Computed values

formula, space group, system, theory, remark, result, measured
BaSbO3, R-3, constrained to the BaBiO3 lattice, GW (G0W0 from r²SCAN), -, calculated energy gap 1.68 eV, "unstrained BaSbO3 (breathing-distorted cubic perovskite, Fm-3m): smallest direct gap 2.54 eV (powder, 300 K, diffuse reflectance spectroscopy)"
PtGeTe, Pmn2_1, -, PET-MAD-S 1.6 (machine-learned potential), -, lowest zone-centre optic mode frequency (negative when imaginary) 81.54 cm⁻¹, -
CuSi, Immm, at 10 GPa, HSE, -, calculated energy gap 0.00 eV, -
bismuth scandium oxide, R3c, -, GGA-PBEsol, -, heat of formation -2.46 eV per atom, -
lithium niobate-type magnesium titanium trioxide, -, uniaxial [0001] strain of -1.5%, GGA-PBEsol, -, E_strain 1.734 meV per atom; uniaxial stress (tension positive) -3.383 GPa, -
Ge2Sn, I-4m2, -, GFN1-xTB (tight binding), -, V/N 26.8 Å³/atom, -
Ti2Ge5C7, R3m, +2.4% biaxial strain in the (0001) plane, r²SCAN, -, calculated smallest valence-to-conduction band gap at the same k-point 1.896 eV, -
AlB2N3, P-4m2, external pressure of 3 GPa, MS1, -, V/N 7.2 Å³/atom, -
KGaGeSe3S, P1, -, HSE, -, compression modulus 21 GPa, -
Cd3PbS3Te, P3m1, -, r²SCAN, -, harmonic mean of the directional hole effective masses 0.386 m_0, -
HfPdCuSi2, I-4m2, -, PET-OMat-S (machine-learned potential), -, single-crystal elastic constant C44 66.85 GPa; Poisson's ratio (Hill) 0.356; v_L (polycrystal) 4.970 km s⁻¹; transverse sound velocity v_t of the polycrystalline aggregate 2.352 km s⁻¹; Debye temperature from elastic wave velocities 319.4 K, -
ferroelectric lithium metaniobate, R3c, -, r²SCAN, -, V/N 10.6 Å³/atom, "volume 10.61 Å³/atom (293 K, diffraction)"
FeTaF6, Fm-3m, uniaxial [001] strain of +2%, r²SCAN+rVV10, -, magnetic moment 0.38 μB per atom, -
Cs3Rb2CuSb2, R-3m, -, GGA-PBEsol, -, V/N 40.3 Å³/atom, -
Ti3In, I4/mmm, "+2% uniaxial strain along [001], other dimensions held", GGA-PBEsol, -, N(E) within ~0.2 eV of E_F 0.969 states/eV per atom; Fermi velocity averaged over the Fermi surface 2.394 10⁵ m/s; E_strain 3.876 meV per atom; uniaxial stress (tension positive) 3.399 GPa, -
NbCoMo4, Cmm2, -, TPSS, -, N(E) within ~0.2 eV of E_F 0.769 states/eV per atom, -
V3PtB4, Pmmm, -, optPBE-vdW, -, V/N 9.6 Å³/atom, -
Zr3S3Se2Te, R3, -, rVV10, -, compression modulus 34 GPa, -
T′-La2CuO4, I4/mmm, -2.25% biaxial strain in the (100) plane, r²SCAN, -, lowest zone-centre optic mode frequency (negative when imaginary) 130.0 cm⁻¹, -
La2Pd2O5, P4_2/m, +3% [001]/[110] shear strain, HLE17, -, calculated energy gap 1.26 eV, -
Ti5Ru, P4/mmm, -, r²SCAN, without LO-TO splitting, ω_max(Γ) 310 cm⁻¹, -
WTiSe3Te, P3m1, -1.5% (0001) biaxial strain, rVV10, -, a 3.410 angstrom; c-axis length 27.01 angstrom; ρ 7.279 g cm⁻³; average nearest-neighbor distance 2.631 angstrom; min. Te–1NN distance 2.781 angstrom; d_max from Te to its first coordination shell 2.784 angstrom, -
V4Mn5Os, Cmmm, -, PET-OMat-S (machine-learned potential), -, heat of formation -0.20 eV per atom, -
ZnIn2SnP4, I-42m, -, HSE12s, -, calculated energy gap 1.59 eV, -
ScTiCu4ZnAl, P4/mmm, -, r²SCAN, -, e-ph resistivity at 300 K (I ∥ ab) 18.90 μΩ cm; phonon resistivity ρ_ph parallel to c at T = 300 K 18.58 μΩ cm; λ 0.265; electronic mean free path at T = 300 K 8.807 nm, -
Mg3Sb2, P-3m1, +1.5% uniaxial strain along [0001], r²SCAN, -, mean lateral strain ε_lat -0.251 %, -
half-Heusler HfPdSn, F-43m, external pressure of 1.5 GPa, r²SCANh, -, calculated energy gap 0.83 eV, -
ordered ZnTe0.2Se0.8, Immm, -, HSEsol, -, calculated energy gap 0.00 eV, -
BaSrCa2Li, P4/mmm, -, HSE, doubtful: it includes the strain energy of another functional's geometry, heat of formation 0.11 eV per atom, -
ordered SrGaAlTe2.5S1.5, P1, -, WC, -, V/N 28.7 Å³/atom, -
InS, Pnnm, -0.5% biaxial strain in the (001) plane, r²SCAN, -, V/N 24.6 Å³/atom, unstrained InS (Pnnm): volume 23.29 Å³/atom (diffraction)
LiAg3I4, I-42m, "(001) plane strained biaxially by +3%, remaining dimensions unchanged", r²SCAN, -, lowest zone-centre optic mode frequency (negative when imaginary) 29.23 cm⁻¹; mean electronic dielectric constant ε_∞ 3.996; polarization-averaged long-wavelength refractive index 1.999; birefringence n_∥ − n_⊥ relative to the optic axis -0.017, -